First-principles data

## Pt₁₆Sn₁₅S₁₇ (R3, #146), temperature: 300
r²SCAN results
lattice thermal conductivity along c at 300 K by the Boltzmann equation in r2SCAN: 7.71 W/(m K)

## MgZnTiGeN₄ (I-4, #82)
r²SCAN results
magnetic moment: 0.00 μB/atom

## AgAsS₂ (Cc, #9)
r²SCAN+rVV10 results
bulk modulus: 41 GPa

## ordered Na₀.₅Li₀.₅Ga₃SnP₄ (P3m1, #156)
HSE06 results
calculated band gap: 1.10 eV

## HgS (410) (Pnma, #62)
r²SCAN+D4 results
surface energy: 0.27 J/m2

## NaTaS₂ (P-6m2, #187)
r²SCAN results
volume: 17.8 Å³/atom

## Ag₂Hg₃Ga₂S₂Cl₆ (P-1, #2)
HSEsol results
electronic permittivity: 4.22
lowest optical vibration at Γ: 13 cm⁻¹
highest vibration at Γ, with the longitudinal shift: 397 cm⁻¹

## Na₂ZnPbSn₄ (P1, #1), temperature: 600, bands: hse06, carriers: holes, doping: 19
r²SCAN's bands fitted to HSE06's (with spin-orbit coupling) results
band gap of the bands used, in HSE06 with spin-orbit coupling: 0.37 eV

## ThCr2Si2-type RbCo₂Se₂ (I4/mmm, #139)
r²SCAN results
largest atomic moment: 2.08 μB
magnetisation: 0.00 T
lead of parallel spins over the best other order: -8 meV per magnetic atom
observed: ordered moment 0.59 μB (single crystal, for Co, SQUID-VSM magnetisation)

## LaBiHf₂O₇ (Cc, #9)
r²SCAN results
density: 8.54 g/cm³
energy above competing phases: -3 meV/atom
cohesive energy: 6.78 eV/atom

## β-MnO2 (P42/mnm)
r²SCAN+U results
density: 5.21 g/cm³
energy above competing phases: -71 meV/atom
observed: density 5 g/cm³ (pyrolusite, specific gravity)

## Sc3HfN4 (C2/m)
r²SCAN, from the Fermi surface results
mean plasma frequency: 4.78 eV

## Mg₃InP₃ (R3m, #160)
ensemble Monte Carlo (on r²SCAN's valleys corrected by HSE06) results
mean velocity of electrons over their first 50 nm at 100 kV/cm: 2.43 10⁷ cm/s
drift velocity of electrons at 100 kV/cm: 1.06 10⁷ cm/s

## LiBiCl₄ (I4₁/a, #88)
an optimally tuned hybrid (PBE-based) results
tuned share of exact exchange at short range: 38.0 %
spread of the Wannier function that it's tuned on: 1.35 Å²

## Na₂BiAsS₄ (P1, #1)
r²SCAN+rVV10 results
shear modulus: 14 GPa
Young's modulus: 36 GPa

## Si2O (P63/mmc)
r²SCAN+D4 results
density: 2.27 g/cm³
energy above competing phases: 406 meV/atom
states at Fermi level: 0.09 per eV per atom